crystal	symmetry	method	mean atomic volume [Å3/atom]	measured
InIrLi2	I4/mmm	SG4	14.8	InIrLi2 (Fm-3m): volume = 17.01 Å³/atom (diffraction)